First-principles data

1. L11 PdPt (R-3m): GGA-PBEsol density of states within about 0.2 eV of the Fermi level 1.838 states/eV per atom, mean Fermi velocity 3.484 10⁵ m/s
2. CdPbPCl (P3m1): r²SCAN density of states within about 0.2 eV of the Fermi level 0.244 states/eV per atom
3. rhombohedral ZrWTi2C4 (R-3m), +3% isotropic strain within the (0001) plane: r²SCAN density of states within about 0.2 eV of the Fermi level 0.287 states/eV per atom, energy relative to the unstrained cell 33.39 meV/atom, mean in-plane stress, positive in tension 15.94 GPa
4. tetragonal CaPd2P2 (I4/mmm): rVV10 density of states within about 0.2 eV of the Fermi level 0.387 states/eV per atom
5. hexagonal MgLaTl (P-62m), -1.6% uniaxial strain parallel to [11-20]: GGA-PBEsol (remark: doubtful) density of states within about 0.2 eV of the Fermi level 0.259 states/eV per atom
6. orthorhombic Ni2GeSi (Pmm2): RPBE density of states within about 0.2 eV of the Fermi level 0.324 states/eV per atom, mean Fermi velocity 5.663 10⁵ m/s
7. CoNiSi2 (Pmm2), +3% shear strain between [001] and [010]: r²SCAN density of states within about 0.2 eV of the Fermi level 0.246 states/eV per atom, mean Fermi velocity 5.160 10⁵ m/s, spin polarisation near the Fermi level -30.27 %, largest spin moment on one atom 0.555 μB
8. TiN: GGA-PBEsol density of states within about 0.2 eV of the Fermi level 0.398 states/eV per atom, mean Fermi velocity 7.440 10⁵ m/s, shear modulus (Hill average) 198.2 GPa, Young's modulus (Hill average) 487.0 GPa, elastic constant C11 635.1 GPa, elastic constant C12 130.9 GPa [experiment: shear modulus = 176.2 GPa, Young's modulus = 343 GPa, C11 = 625 GPa (cubic), C12 = 165 GPa (cubic)]
9. cubic EuTe (Fm-3m): GGA-PBE (remark: doubtful) density of states within about 0.2 eV of the Fermi level 0.595 states/eV per atom, spin polarisation near the Fermi level 83.59 %
10. SnZrTe4, atomically thin sheet, biaxial in-plane strain ε = +3%: PBE+rVV10L density of states within about 0.2 eV of the Fermi level 0.406 states/eV per atom
11. rhombohedral In4GaBi5 (R3m), +1.5% isotropic strain within the (0001) plane: PBE+D4 (remark: doubtful) density of states within about 0.2 eV of the Fermi level 0.141 states/eV per atom
12. orthorhombic CrW3C2N2 (Fmm2), +1.2% isotropic strain within the (001) plane: GGA-PBE density of states within about 0.2 eV of the Fermi level 0.408 states/eV per atom, energy relative to the unstrained cell 7.713 meV/atom, mean in-plane stress, positive in tension 10.13 GPa
13. monoclinic KBaFe4As4 (C2/m), +1.5% isotropic strain within the (100) plane: GGA-PBEsol density of states within about 0.2 eV of the Fermi level 0.831 states/eV per atom, spin polarisation near the Fermi level -35.98 %, largest spin moment on one atom 0.472 μB, energy relative to the unstrained cell 2.633 meV/atom, mean in-plane stress, positive in tension 1.048 GPa
14. rhombohedral ZrBr (R-3m): optB88-vdW (remark: doubtful) density of states within about 0.2 eV of the Fermi level 0.157 states/eV per atom
15. tetragonal CsCeO2 (P4/mmm), +2% uniaxial strain parallel to [001]: LDA (remark: doubtful) density of states within about 0.2 eV of the Fermi level 1.225 states/eV per atom, spin polarisation near the Fermi level 52.10 %
16. MgHg2ZnO4 (Pmmm), at 3 GPa: GGA-PBEsol density of states within about 0.2 eV of the Fermi level 0.164 states/eV per atom
17. orthorhombic TaTiSi4 (Amm2): GGA-PBEsol density of states within about 0.2 eV of the Fermi level 0.429 states/eV per atom
18. CsCl-type CoSi: RPBE density of states within about 0.2 eV of the Fermi level 0.785 states/eV per atom, mean Fermi velocity 2.517 10⁵ m/s, spin polarisation near the Fermi level -58.59 %, elastic constant C11 183.0 GPa, elastic constant C12 195.8 GPa, elastic constant C44 65.94 GPa
19. orthorhombic Fe2CoPd3Ni2 (Amm2): LAK density of states within about 0.2 eV of the Fermi level 0.427 states/eV per atom, spin polarisation near the Fermi level -48.91 %, largest spin moment on one atom 3.337 μB
20. tetragonal CdIn2Ge2 (I41/amd): GGA-PBE density of states within about 0.2 eV of the Fermi level 0.449 states/eV per atom
21. B1 GdN, -4.5% isotropic strain within the (001) plane: LAK density of states within about 0.2 eV of the Fermi level 0.038 states/eV per atom, spin polarisation near the Fermi level 98.39 %, largest spin moment on one atom 6.747 μB [experiment: GdN (Fm-3m): ordered moment = 7 μB (film, 79.4 nm, for Gd, SQUID saturation magnetisation)]
22. monoclinic CoNi3GeSi3 (Pm), at a pressure of 1.5 GPa: PW91 density of states within about 0.2 eV of the Fermi level 0.272 states/eV per atom
23. tetragonal AlSb (I-4m2): WC density of states within about 0.2 eV of the Fermi level 0.389 states/eV per atom, mean Fermi velocity 11.62 10⁵ m/s
24. cubic Sr2CuWO6 (Fm-3m): RPBE density of states within about 0.2 eV of the Fermi level 0.404 states/eV per atom